DFT results

1. Sc₂PdAg (P4/mmm): r²SCAN D(E) averaged from about 0.2 eV below to about 0.2 eV above E_F 0.753 states/eV per atom, mean Fermi velocity ⟨v_F⟩ 5.076 10⁵ m/s, polarization-averaged intraband plasma energy 6.102 eV, ω_p (basal plane) 6.140 eV, ħω_p,c 6.025 eV, ρ × λ (directional average) 8.089 10⁻¹⁶ Ω m²
2. RbSrBiBr₆ (P312): DFT-LDA CBM effective mass 0.73 m0
3. MgAg₂SiSe₂S₂ (Pc): r²SCAN CBM effective mass 0.21 m0
4. SrGaB₂O₆ (R3̄), biaxial ε_∥ = +0.5%, (0001) plane: r²SCAN (remark: without LO-TO splitting) top zone-centre optical mode 1230 cm-1
5. In₃BP₄ (Pmm2): PET-OMAD-S (machine-learned potential) (remark: without LO-TO splitting) top zone-centre optical mode 648 cm-1
6. IrRhPt₁₀ (C2/m), biaxial ε_∥ = +4.5%, (001) plane: PET-MAD-S 1.6 (machine-learned potential) V/N 15.5 A^3/atom
7. SnMoS₂Se₂ (P6̄m2): r²SCAN+rVV10 V/N 21.5 A^3/atom
8. Zr4CuSnC2 (P-6m2): MACE-MPA-0 (machine-learned potential) (remark: doubtful: the cell is unstable against strain in DFT) single-crystal elastic constant C44 20.04 GPa, ν_VRH 0.350, isotropic aggregate V_P 5.192 km s⁻¹, isotropic aggregate V_S 2.493 km s⁻¹, Debye temperature from elastic constants 323.8 K
9. MgLu₂HfO₆ (R3): GGA-PBEsol lowest zone-centre optic mode frequency (negative when imaginary) 117.0 cm-1, relative permittivity ε_r (electronic contribution, averaged over directions) 4.217, long-wavelength index of refraction (isotropic average) 2.054, optical anisotropy Δn (n_e − n_o) -0.058
10. calcia (P6₃/mmc): rigid-ion Morse (force field) V/N 13.7 A^3/atom; vs expt.: CaO (Fm-3m): volume 13.92 Å³/atom (300 K, diffraction)
11. Y₃AgZn₂ (P4/mmm): HISS (remark: without LO-TO splitting) top zone-centre optical mode 154 cm-1
12. table salt (P6₃/mmc): r²SCAN largest normal-mode wavenumber at the simulation cell's Brillouin-zone center 208.9 cm-1
13. InAlAsBi (P222₁): PET-MAD-S 1.6 (machine-learned potential) Voigt–Reuss–Hill shear modulus 24.67 GPa, isotropic Young's modulus in the Voigt–Reuss–Hill (VRH) scheme 63.57 GPa, ν_VRH 0.288, isotropic aggregate V_P 3.755 km s⁻¹, isotropic aggregate V_S 2.047 km s⁻¹, Debye temperature from elastic constants 218.7 K
14. Na₂LaO₆I (R3̄), biaxial ε_∥ = +1%, (112̄0) plane: r²SCAN strain energy E_s 1.487 meV atom⁻¹, mean in-plane stress σ_∥ (positive = tensile) 1.698 GPa
15. MgZrIrGa (F4̄3m): EV93 relative permittivity ε_r (electronic contribution, averaged over directions) 19.39, long-wavelength index of refraction (isotropic average) 4.403, optical anisotropy Δn (n_e − n_o) 0.000
16. Mg₂ZnC₃N₆ (C2/m), at 8 GPa: HSE calculated bandgap 4.38 eV